DFT results

Task: estimate the N12 result for PbGe4SeSTe3 (space group Cm).
Answer: computed energy band gap 0.5 eV

Task: estimate the PET-MAD-S 1.6 (machine-learned potential) result for In4AlPAs4 (space group I-4m2).
Answer: polycrystalline shear modulus in the Voigt-Reuss-Hill approximation 28.70 GPa, isotropic Young's modulus in the Voigt–Reuss–Hill (VRH) scheme 74.34 GPa, elastic stiffness coefficient c11 104.4 GPa, elastic stiffness coefficient c12 28.22 GPa, elastic stiffness coefficient c13 48.19 GPa and elastic stiffness coefficient c33 85.66 GPa

Task: estimate the PBEsol result for ZrSb (space group Cmcm).
Answer: atomic volume 23 Å3/atom

Task: estimate the r2SCAN result for Ag2BiO3 (space group Pnn2).
Answer: lattice parameter a 6.043 angstrom, cell parameter along the b axis 6.300 angstrom and length of lattice vector c 9.591 angstrom
In experiments on Ag2BiO3 (Pnn2), a = 5.983, b = 6.324, c = 9.576 Å (diffraction, on the paper's own axes).

Q: What does r2SCAN give for a TiHf2NbO8(100) slab (space group Cmmm) (slab thickness = 10.1 Å)?
A: The computed energy band gap is 0.0 eV.

Q: What does BEEF-vdW give for a neutral O vacancy (site 3 of 3) in KTaO3 (space group Cmmm) (30-atom cell, from the pure elements) (remark: doubtful: it includes the strain energy of another functional's geometry)?
A: The defect formation enthalpy ΔHf is 6.2 eV.

Q: What does HISS give for a sigma-nickel pyrophosphate(010) slab (space group P21/c) (slab thickness = 14.7 Å) (remark: not the ground state)?
A: The computed energy band gap is 5.7 eV.

Task: estimate the r2SCAN result for RbHgBiBr6 (space group P312).
Answer: lattice parameter a 7.377 angstrom, length of lattice vector c 7.500 angstrom, mass per unit volume 4.578 g cm⁻³, mean nearest-neighbour distance 2.908 angstrom and shortest nearest-neighbor distance 2.833 angstrom

Task: estimate the PBEsol result for MgHg4SeTe4 (space group Imm2).
Answer: formation energy from the elements -0.3 eV per atom

Q: What does HSE06 give for Au_{Zn} in Cd3ZnSe3Te (space group Pm) (1 of 4 replaced)?
A: The computed width of the largest electronic gap close to EF is 0.924 eV and the computed ε(lowest unoccupied) − ε(highest occupied) is 0.000 eV.

Task: estimate the BEEF-vdW result for a Ti6NO(10-11) slab (space group P-31c) (slab thickness = 8.0 Å) (remark: doubtful: it includes the strain energy of another functional's geometry).
Answer: surface energy per unit area 2.3 J m⁻²

Q: What does TM give for a TiPdGe(11-20) slab (space group P63mc) (slab thickness = 6.3 Å) (remark: doubtful: it includes the strain energy of another functional's geometry)?
A: The surface energy per unit area is 2.1 J m⁻².

Q: What does r2SCAN give for Cl_{Se} (site 2 of 3) in Pb3SnSSe3 (space group Pmm2) (1 of 12 replaced) (remark: doubtful: the cells may differ in a second way, such as a distortion that only some of them made, so their differences needn't come from the stated change)?
A: The lattice parameter a is 4.364 angstrom, the cell parameter along the b axis is 6.115 angstrom, the length of lattice vector c is 8.640 angstrom and the ΔV/V (per-atom volumes) is 0.452 %.

Q: What does PBEsol give for a Ru3Ni(11-20) slab (space group P-6m2) (slab thickness = 6.7 Å)?
A: The density of electronic states g(E) within roughly 0.2 eV on either side of the Fermi level is 1.434 states/eV per atom.

Task: estimate the HSE06 result for the (100) surface of YRu2CP (space group Cmcm) (5.6 Å film).
Answer: computed energy band gap 0.0 eV

Q: What does r2SCAN+D3(BJ) give for neutral Ga_{Se} (site 5 of 8) in InGa3Al4Se8 (space group P3m1) (48-atom host supercell)?
A: The average outward displacement of the defect's nearest neighbors is 0.148 angstrom and the maximum displacement of a host atom from its unrelaxed position is 0.204 angstrom.

Q: What does r2SCAN give for the (100) surface of Co2Ge3O8 (space group C2/m) (4.8 Å film)?
A: The electron affinity (EA) is 3.6 eV.

Task: estimate the LDA result for the (110) surface of Ir4Ni5 (space group I4/mmm) (11.0 Å film).
Answer: vacuum work function 5.0 eV

Task: estimate the r2SCAN result for Hf3Zr4CN6 (space group P1).
Answer: lattice parameter a 3.233 angstrom, cell parameter along the b axis 5.614 angstrom and length of lattice vector c 9.723 angstrom

Q: What does r2SCAN+rVV10 give for a TiPd(110) slab (space group P4/mmm) (slab thickness = 15.8 Å)?
A: The density of electronic states g(E) within roughly 0.2 eV on either side of the Fermi level is 1.295 states/eV per atom.

Task: estimate the r2SCAN result for a L10 FeNi(110) slab (space group P4/mmm) (slab thickness = 10.5 Å).
Answer: density of electronic states g(E) within roughly 0.2 eV on either side of the Fermi level 0.767 states/eV per atom and maximum local spin moment 3.162 Bohr magnetons

Q: What does HSEsol give for a film, in (110) orientation, of Ta5W4Ru (≈9 Å thick, Ru → Ni substitution at the outermost Ru sites)?
A: The density of electronic states g(E) within roughly 0.2 eV on either side of the Fermi level is 0.604 states/eV per atom.

Q: What does HSE06 give for a WRu3(100) slab (space group I4/mmm) (slab thickness = 7.6 Å)?
A: The vacuum work function is 4.6 eV.

Q: What does PBEsol give for a TiCrIrZn(110) slab (space group F-43m) (slab thickness = 4.3 Å)?
A: The vacuum work function is 4.3 eV.